Computed values

## A15 wolfram, In_W (12-fold site), site fraction 1/32
r²SCAN+SOC results
N(E) within ~0.4 eV of EF: 0.458 states/eV per atom

## Sc3RuAl3Sn2 in P-62m
HISS+SOC results
N(E) within ~0.4 eV of EF: 0.165 states/eV per atom

## Li2TlAlSe4 in I-4
r2SCAN meta-GGA results
cell length a: 5.947 Å
length of lattice vector c: 11.41 Å

## (100)-oriented CaRhBi2 surface in P4/nmm, 6.8 Å thick
MACE-MPA-0 (machine-learned potential) results
surface formation energy: 0.50 J/m2

## InSnI3 in Cmcm, Br_I (site 2 of 2), site fraction 1/18
GGA-PBEsol results
substitution energy E_sub: -0.25 eV

## Y2Au2SiGe in Cm
r2SCAN meta-GGA results
calculated bandgap: 0.00 eV

## MgHgZn2Te4 in P3m1
HSE06 hybrid DFT results
enthalpy of formation: -0.62 eV atom⁻¹

## (10-10)-oriented Ti3Pd4In2 surface in P-3m1, 7.7 Å thick
r2SCAN meta-GGA results
N(E) within ~0.2 eV of EF: 0.782 states/eV per atom
spin polarization near the Fermi level: 2.01 %
largest single-site spin moment (m_max): 0.909 μB

## bismuth monotelluride in P-3m1, Sr_Bi (site 3 of 3), site fraction 1/18
CAM-B3LYP results
remark: doubtful: a missing or small moment may come from starting with too little spin, or none
total magnetic moment per cell: 0.000 μB
largest single-site spin moment (m_max): 0.000 μB

## ZnN2O6 in Pa-3, Si_N, site fraction 1/8
r2SCAN meta-GGA results
substitution energy E_sub: -4.38 eV

## (11-20)-oriented TaSnSe2 surface in P-6m2, 10.2 Å thick
HSE06 hybrid DFT results
remark: doubtful: it includes the strain energy of another functional's geometry
surface formation energy: 0.87 J/m2

## β-magnesium molybdate, In_Mg (site 1 of 2), site fraction 1/4
GGA-PBEsol results
calculated largest spacing between adjacent energy levels near the Fermi level: 3.407 eV
calculated energy gap between occupied and unoccupied states: 0.000 eV
experimental value: undoped MgMoO4 (C2/m): band gap = 4.97 eV (single crystal, optical absorption edge)